Computed values

Calculations on rhombohedral NbHfCN (R3m, rhombohedral) (uniaxial ε_[0001] = -1.5%, ε⊥ = 0) with PET-MAD-S 1.6 (machine-learned potential) yield an energy difference ΔE with respect to the unstrained lattice of 3.511 meV/atom and an axial stress under uniaxial loading (tensile positive) of -6.526 GPa.

Calculations on monoclinic NbTaO5 (Pm, monoclinic) (+2% biaxial strain in (001), no Poisson relaxation) with PBEsol yield a mean NN distance of 1.952 Å, a shortest O–neighbor distance in the first coordination shell of 1.879 Å and a maximum distance from O to its first-shell neighbors of 2.154 Å.

With HSE03, we obtain for Pb3Zn2SeTe4 (C2/m) (+1.6% uniaxial strain along [100]) a theoretical Eg^dir of 0.734 eV.

Calculations on monoclinic SnSi5C6 (Cm, monoclinic) (-3.6% biaxial strain in (001), no Poisson relaxation) with r2SCAN yield a directional harmonic mean hole mass ⟨1/mh*⟩⁻¹ of 0.776 m₀, an energy difference ΔE with respect to the unstrained lattice of 51.70 meV/atom and an average of the two in-plane principal stresses (tension taken as positive) of -21.99 GPa.

Calculations on monoclinic CoFeB2 (P2_1/m, monoclinic) with LDA (remark: doubtful: it includes the strain energy of another functional's geometry) yield an enthalpy of formation of -0.51 eV atom⁻¹.

Calculations on wurtzite BeO (P6_3mc, hexagonal) (under biaxial strain of +1.6% in the (10-10) plane) with revPBE+D3(BJ) (remark: doubtful; without LO-TO splitting) yield a top zone-centre optical mode of 975 cm^-1. Experimentally, unstrained BeO (bromellite, P63mc) has a highest zone-centre phonon of 1097 cm⁻¹ (Raman).

Calculations on orthorhombic Ru2SrBaO6 (Amm2, orthorhombic) (+1.5% [100] uniaxial strain) with HSE06 (remark: doubtful) yield a magnetic moment of 0.40 μB/atom.

With PBEsol, we obtain for rhombohedral Zr2Hf2N3 (R3m, rhombohedral) a mean atomic volume of 13.2 Å^3/atom.

With PBE, we obtain for rhombohedral Pb5S4Se (R-3m, rhombohedral) (+0.8% [1-100] uniaxial strain) a mean atomic volume of 27.8 Å^3/atom.

With optB86b-vdW, we obtain for hexagonal WS2 (P6_3/mmc, hexagonal) a theoretical Eg^dir of 1.810 eV. In the lab, it shows a smallest direct gap of 1.97 eV (spectroscopic ellipsometry).

With HSE06@PBE, we obtain for trigonal SnMg2Se2Te (P3m1, trigonal) (pressurized to 1.5 GPa) a theoretical Eg^dir of 1.565 eV.

Calculations on Ba3MnAg10 (Immm) with PBE yield a magnetic moment of 0.00 μB/atom.

Calculations on a sheet of HfTiS2Se2 (+2% biaxial strain in its plane) with PET-OMat-S (machine-learned potential) yield an energy difference ΔE with respect to the unstrained lattice of 7.457 meV/atom and an average in-plane stress (tensile positive) of 1.545 N/m.

Calculations on CsGaF4 (I-4m2) with SevenNet-l3i5 (machine-learned potential) (remark: without LO-TO splitting) yield a top zone-centre optical mode of 577 cm^-1.

With r2SCAN, we obtain for WZ InP a theoretical band gap of 1.11 eV. Experimentally, InP (P63mc) has a band gap of 1.42 eV (nanostructure, 300 K, photoluminescence).

Calculations on ZrTiO4 (I-4m2) (-0.8% biaxial strain in the (001) plane) with PBE yield a mean atomic volume of 13.1 Å^3/atom.

With GFN1-xTB (tight binding), we obtain for trigonal SiGe (P3m1, trigonal) (under biaxial strain of +3% in the (0001) plane) an energy difference ΔE with respect to the unstrained lattice of 19.38 meV/atom and an average of the two in-plane principal stresses (tension taken as positive) of 4.197 GPa.

Calculations on cubic TaZnNdPbO6 (F-43m, cubic) (pressurized to 10 GPa) with PBE yield an a of 7.911 Å, a density of 9.306 g/cc, a mean NN distance of 2.129 Å, a shortest O–neighbor distance in the first coordination shell of 1.957 Å, a maximum distance from O to its first-shell neighbors of 1.999 Å and a volumetric strain of -5.660 %.

Calculations on rhombohedral CdCs2SeSO6 (R3m, rhombohedral) (pressurized to 4.5 GPa) with LDA yield a mean atomic volume of 16.0 Å^3/atom.

With PBE, we obtain for monoclinic BiTaAs2O10 (Pm, monoclinic) a theoretical band gap of 0.00 eV.

Calculations on triclinic V4FeCuO12 (P-1, triclinic) with LDA (remark: without LO-TO splitting) yield a top zone-centre optical mode of 967 cm^-1.

Calculations on Sc2FeAlO6 (R3) with PET-OMat-S (machine-learned potential) (remark: without LO-TO splitting) yield a top zone-centre optical mode of 646 cm^-1.

Calculations on tetragonal ReCrS6 (P4/m, tetragonal) (pressurized to 20 GPa) with PBEsol yield a mean atomic volume of 16.7 Å^3/atom.

With PBE0@PBE, we obtain for trigonal GeBi2Sb2Se7 (P3m1, trigonal) (remark: doubtful: the step to a band edge, which was taken from another method's bands, may not hold here) a theoretical band gap of 0.72 eV.